Ge2Si3C2 (space group R3m); LDA (remark: doubtful: it includes the strain energy of another functional's geometry); ΔHf 0.42 eV atom⁻¹
NbMn₈Co₃ (space group P3m1); SevenNet-0 (machine-learned potential); ΔHf 0.05 eV atom⁻¹
Mg₂ZrCu₄Ge (space group P4/mmm); r²SCAN; ΔHf -0.03 eV atom⁻¹
HfTeSe₄ (space group P2/m); r²SCAN+rVV10; ΔHf -0.76 eV atom⁻¹
Mn₄P₂O₉ (space group Pnma); r²SCAN+rVV10 (remark: doubtful: it includes the strain energy of another functional's geometry); ΔHf -2.28 eV atom⁻¹
Y₂Au₃Si (space group Pmm2); HSE06 (remark: doubtful: it includes the strain energy of another functional's geometry); ΔHf -0.85 eV atom⁻¹
cesium lead iodide (CsPbI₃) (space group Cmcm); PBEsol; ΔHf -1.20 eV atom⁻¹ [measured: CsPbI3 (Pnma): formation enthalpy = -1.117 eV/atom (solution calorimetry in DMSO)]
La₁₀Ag₈ZnPt (space group I4/mmm); HSE06 (remark: doubtful: it includes the strain energy of another functional's geometry); ΔHf -0.37 eV atom⁻¹
Hg4S2SeTe (space group P-4m2); HSE06 (remark: doubtful: it includes the strain energy of another functional's geometry); ΔHf -0.23 eV atom⁻¹
NaLiRaSnTe₄ (space group I4̄); HSE06; ΔHf -1.02 eV atom⁻¹
C₆H₆O₄ (space group P2₁); LDA (remark: doubtful: it includes the strain energy of another functional's geometry); ΔHf -0.55 eV atom⁻¹
La₃B₂C₂O₂ (space group C2/m); PBEsol; ΔHf -1.38 eV atom⁻¹